Computed values

Crystal & Space group & Case & Theory & Remark & Atomic volume [Å³/atom] & experiment \\
\hline
Co5Ir & C2/m & - & SevenNet-l3i5 (machine-learned potential) & - & 12 & - \\
Nb5Se4 & I4/m & +2% biaxial strain in the (110) plane & PBEsol & - & 19 & - \\
C13H12Cl2N2OZn & P-1 & at 2 GPa & rVV10 & doubtful: the cell isn't fully relaxed & 10 & C13H12Cl2N2OZn (P-1) at ambient pressure: volume = 11.85 Å³/atom (293 K, diffraction) \\
Br3Cs2Tl & Immm & - & LDA & - & 40 & - \\
Co10FeNi & Pmm2 & at 20 GPa & PET-OMat-S (machine-learned potential) & - & 10 & - \\
AgF6Pt & R-3 & +1% uniaxial strain along [1-100] & PET-MAD-S 1.6 (machine-learned potential) & - & 14 & - \\
A15 Cr3Ru & Pm-3n & - & PET-OMat-S (machine-learned potential) & - & 12 & - \\
HgPb2Se4Zn & Pmmm & - & r2SCAN & - & 26 & - \\
BaBi2Sn & Cmcm & +2% biaxial strain in the (100) plane & PBEsol & - & 34 & - \\
GePtSi & I-4 & - & r2SCAN & - & 17 & - \\
GeSe2 & I-42d & +2.4% biaxial strain in the (001) plane & r2SCAN & - & 29 & - \\
Zn2LaSi2 & P4/mmm & - & PET-OMAD-S (machine-learned potential) & - & 18 & - \\